Computed values

rev-vdW-DF2 run on molybdenum ditelluride (MoTe2) (Pa-3) finished: V/N = 25.3 Å³/atom [measured: MoTe2 (P63/mmc): volume = 24.96 Å³/atom (diffraction)]
PBEsol run on Ba3HfTi2O9 (P4/mmm) finished: V/N = 13.2 Å³/atom
PET-OMat-S (machine-learned potential) run on Li2Ga (Cmcm), +1.5% biaxial strain in the (010) plane finished: V/N = 15.8 Å³/atom [measured: unstrained Li2Ga (Cmcm): volume = 15.83 Å³/atom (diffraction)]
PET-OMat-S (machine-learned potential) run on S2 Se2 Te1 Zn5 (R3m), -0.8% equibiaxial strain in (0001) finished: V/N = 23.1 Å³/atom
PET-MAD-S 1.6 (machine-learned potential) run on C3 W2 Zr1 (P-3m1) finished: V/N = 11.1 Å³/atom
PET-MAD-S 1.6 (machine-learned potential) run on N6 Nb4 Ta1 Zr1 (P3m1), +1.5% equibiaxial strain in (0001) finished: V/N = 11.2 Å³/atom
PBEsol run on Ba3 O9 Ti2 Zr1 (P4mm) finished: V/N = 13.3 Å³/atom
PET-OMat-S (machine-learned potential) run on Ba2 Hf1 S4 (I4/mmm) finished: V/N = 27.9 Å³/atom
PBEsol run on beta′-AgZn (Pm-3m) finished: V/N = 15.1 Å³/atom [measured: volume = 15.72 Å³/atom (diffraction)]
PBEsol run on cubic PZO (Pm-3m) finished: V/N = 14.2 Å³/atom [measured: PbZrO3 (Pbam): volume = 14.27 Å³/atom (100 K, diffraction)]
PBEsol run on Bi2 Ge1 Hg1 (P3m1) finished: V/N = 34.9 Å³/atom
PBE run on Sn4SiGe3 (P3m1) finished: V/N = 29.6 Å³/atom